Computed values

α-Si3N4 [No. 159], (0001)-plane biaxial strain: +3%, cell clamped out of plane
functional: PBE
electron band mass: 0.38 m_0
measured: Si3N4 (amorphous): electron mass 0.5 m_e (film, approximate value)

TiZrBa2O6 [No. 123], +0.75% shear, axes [001] and [100]
functional: PBE
directionally averaged hole effective mass (harmonic mean): 1.211 m_0

spinel Cr2CdS4 [No. 227], spin-polarized, FM
functional: r2SCAN
largest local spin magnetic moment μ_spin: 3.015 μB
measured: Cr2CdS4 (normal cubic spinel, Fd-3m): ordered moment 3 μB (single crystal, for Cr, 2 K, SQUID magnetometry)

NbBiLi2O6 [No. 146], (0001) plane strained biaxially by -1.5%
functional: MACE-MPA-0 (machine-learned potential)
strain-induced change in total energy: 3.182 meV/atom
mean in-plane stress σ∥ (positive = tensile): -2.987 GPa

PtZrGe [No. 216]
functional: PBEsol
directionally averaged hole effective mass (harmonic mean): 0.393 m_0
polycrystalline shear modulus in the Voigt-Reuss-Hill approximation: 64.82 GPa
Young's modulus E in the Hill approximation: 171.2 GPa
single-crystal elastic constant C11: 224.1 GPa
single-crystal elastic constant C12: 127.1 GPa

ScLiTe4 [No. 14], +2.25% shear, axes [010] and [001]
functional: HSE06
calculated Eg^dir: 0.819 eV

wurtzite AlAs [No. 186]
functional: GFN1-xTB (tight binding)
remark: without LO-TO splitting
ω_max(Γ): 343 1/cm
measured: AlAs (zinc blende, F-43m): highest zone-centre phonon 363 cm⁻¹ (Raman)

In2B2PAs3 [Pmm2]
functional: PBEsol
remark: doubtful
DOS within ~0.2 eV of EF: 0.059 states/eV per atom